Calculated properties

compound	space group	case	functional	remark	net magnetic moment [μB per atom]	experimental value
antiperovskite Mn4N	-	ε_[001] = +0.5%, uniaxial	HSE06	-	3.09	unstrained Mn4N (ε, Pm-3m): saturation moment per atom 0.234 μB (77 K)
tetragonal MnNi2Pt	P4/mmm, No. 123	at the lattice parameters of Ni2PtPd	r²SCAN	-	1.41	-
tetragonal AuCoNi	I4mm, No. 107	-	BLYP	-	0.81	-
rhombohedral AgErS2	R-3m, No. 166	-	WC	-	0.74	-
HfMnAuRh	F-43m	-	PBEsol	-	1.09	-
cubic perovskite FeO3Sr	-	-	PBEsol	-	0.68	saturation moment per atom 0.7 μB (in a saturating field, 4 K, pulsed-field magnetization along [111])
Ag2MnPbTe4	I-42m	-	PBEsol	-	0.43	-
orthorhombic Hf3InV2	Cmmm, No. 65	-	HISS	-	0.83	-
rhombohedral NiPt	R-3m, No. 166	-	PBEsol	-	0.48	Ni0.5Pt0.5 (alloy, Fm-3m): saturation moment per atom 0.22 μB (average moment per atom)
rhombohedral H6MnNa3	R-3, No. 148	(11-20) biaxial strain, ε = -2.4%	PBEsol	-	0.20	-
monoclinic Cu3FeIn2S6	C2, No. 5	-	LDA	not the ground state	0.33	-
rhombohedral F6IrPb	R-3, No. 148	-	LDA	-	0.13	-
orthorhombic Al2Co3Ge	Cmmm, No. 65	at the lattice parameters of Co3Ga2Ge	r2SCAN+rVV10	-	0.28	-
tetragonal Cr2NNiPt	P4/mmm, No. 123	-	HISS	-	1.70	-
Gd3RhZn2	P4/mmm	-	HSE06	-	3.71	-
monoclinic F8Mo2O	C2/m, No. 12	-	HSE06	-	0.18	-